| compound | space group | case | theory | remark | result | measured |
|---|---|---|---|---|---|---|
| hexagonal lanthanum oxide | - | - | DFT (PBEsol) | without LO-TO splitting | highest optical phonon frequency at Γ 439 cm-1 | highest zone-centre phonon = 408 cm⁻¹ (single crystal, Raman spectroscopy) |
| anatase (titanium dioxide) | - | - | DFT (PBE) | - | electron band mass 0.60 m_0 | electron mass = 1 m_e (anatase, smallest effective mass, slightly oxygen-deficient) |
| HfSiC<sub>2</sub> | R3m | - | HSE06@PBE | - | computed E<sub>g</sub> 2.07 eV | - |
| Cs<sub>4</sub>ClBr<sub>3</sub> | Cmmm | - | PET-MAD-S 1.6 (machine-learned potential) | - | formation energy from the elements -2.17 eV per atom | - |
| marcasite-type RuP2 | Pnnm | - | r²SCAN+rVV10 | - | elastic Debye temperature θ<sub>D</sub> 672.1 K | - |
| Fe<sub>3</sub>CoPt<sub>3</sub> | Cm | - | PET-OMat-S (machine-learned potential) | - | lowest optical phonon frequency at Γ (imaginary shown as negative) 77.77 cm-1 | - |
| GeSiO<sub>4</sub> | I-4 | (001) in-plane biaxial strain of -3% | PBE0 | - | computed E<sub>g</sub> 7.22 eV | - |
| MgZn5O6 | P-3m1 | -3% uniaxial strain along [11-20] | WC | - | electron band mass 0.23 m_0 | - |